First-principles data

SCAN predicts that trigonal F6 Mg1 Mn1 (P312) has a magnetization M of 0.38 μ_B/atom.
HSE06 hybrid DFT predicts that NaHoS2 (R-3m) (remark: not the ground state) has a magnetization M of 1.00 μ_B/atom.
HSE06 hybrid DFT predicts that Ag2ZnS2 (P21/c) has a calculated band gap of 1.45 eV.
PBEsol0 gives rhombohedral Al6 Mo1 O12 (R-3) (remark: without LO-TO splitting) a maximum zone-center phonon frequency (no LO-TO splitting) of 908 cm-1.
r2SCAN meta-GGA predicts that hexagonal Si2 Y1 (P6/mmm) (+2% uniaxial strain along [0001]) has a lattice parameter along the a axis of 4.063 Å, a c lattice constant of 4.061 Å, a theoretical density of 4.149 g/cm3, a mean nearest-neighbour distance of 2.598 Å, a minimum distance from Y to its nearest neighbors of 3.103 Å and a maximum distance from Y to its first-shell neighbors of 3.103 Å. In experiments on unstrained Si2 Y1 (P6/mmm), a = 3.83, c = 4.14 Å (diffraction). In experiments on unstrained Si2 Y1 (hexagonal, P6/mmm), the density is 4.265 g/cm³ (X-ray).
PET-OMat-S (machine-learned potential) gives rhombohedral Al3 B1 In2 N6 (R3) a lowest optical-branch frequency at the BZ center (negative for an imaginary mode) of 100.1 cm-1.
DFT (PBEsol) predicts that orthorhombic Pb3 Si2 Sn5 (Imm2) (-4.5% biaxial strain in the (010) plane) has a volume per atom of 31.9 Å3/atom.
HSE06+BSE gives rhombohedral C5 N4 (R3c) (+3% biaxial strain in the (11-20) plane) an optical transition energy (median) of 10.56 eV.
r2SCAN meta-GGA gives ScTe2 (Immm) (+1.5% uniaxial strain along [010], other dimensions held) a near-Fermi-level density of states (DOS, window half-width ≈ 0.2 eV) of 0.313 states/eV per atom and a σ_uniaxial (tensile > 0) of 1.628 GPa.
HSE06+D3 gives triclinic C2H6N10O2 (P-1) (remark: doubtful: two programs disagree under rVV10) an effective mass of electrons of 2.89 m_0.
revM06 gives tetragonal Ag1 Cr2 O8 Sc1 (I-4m2) a calculated band gap of 3.83 eV.
r2SCAN+rVV10 gives Rb2CoF6 (Fm-3m) (-2.4% uniaxial strain along [001]) a magnetization M of 0.56 μ_B/atom.